DFT results

Calculations on PdPtSi₄ (R-3m, No. 166) with DFT-PBE yield a volume per atom of 15.6 Å3/atom.

With MACE-MPA-0 (machine-learned potential), we obtain for TiNb₂Sr₃O₉ (P-3m1, No. 164) (under uniaxial strain of +0.75% in the [0001] direction) a volume per atom of 13.2 Å3/atom.

Experimentally, unstrained NaNCO (R3m) has a volume of 13.93 Å³/atom (diffraction). With DFT (LDA), we obtain for NaNCO (R3m) (+0.8% uniaxial strain along [0001]) a volume per atom of 12.9 Å3/atom.

With PET-OMat-S (machine-learned potential), we obtain for NbW₂CN₂ (Cm, No. 8) (Cm atomic arrangement with 67% mixed pairs) a volume per atom of 11.3 Å3/atom.

With DFT-PBE, we obtain for InGaAsSb (P3m1) a volume per atom of 29.8 Å3/atom.

With DFT (LDA), we obtain for VSc₃KP₄ (P-43m, No. 215) (under biaxial strain of -2.4% in the (001) plane) a volume per atom of 25.3 Å3/atom.

Calculations on BiGd₈Sb₅ (I-4, No. 82) with PBE+U yield a volume per atom of 29.5 Å3/atom.

With PBE+D3(BJ), we obtain for Sn₄C₃Ge (P-43m, No. 215) a volume per atom of 19.3 Å3/atom.

With DFT-r2SCAN, we obtain for Cu₃Zn₂Ca (Cmmm, No. 65) (under uniaxial strain of -1.5% in the [100] direction) a volume per atom of 15.6 Å3/atom.

With MACE-MPA-0 (machine-learned potential), we obtain for NaSr3BiO6 (R-3c) a volume per atom of 15.9 Å3/atom.

Calculations on Ge₇S₂Se₅ (C2/m, No. 12) with DFT-PBE yield a volume per atom of 22.7 Å3/atom.

With DFT (LDA), we obtain for Al₆MoTi (P4/mmm, No. 123) (under uniaxial strain of -1% in the [001] direction) a volume per atom of 14.4 Å3/atom.

Calculations on Hg₂Cd (P6/mmm, No. 191) with LAK yield a volume per atom of 37.3 Å3/atom.

With PBE+U, we obtain for Co₈GdP₅ (Pmmn, No. 59) a volume per atom of 12.1 Å3/atom.

With PET-OMAD-S (machine-learned potential), we obtain for β-germanium(IV) nitride (P6₃/m, No. 176) a volume per atom of 12.4 Å3/atom.

With DFT-PBEsol, we obtain for Sc12MnCoTe4 (P-62m) a volume per atom of 20.9 Å3/atom.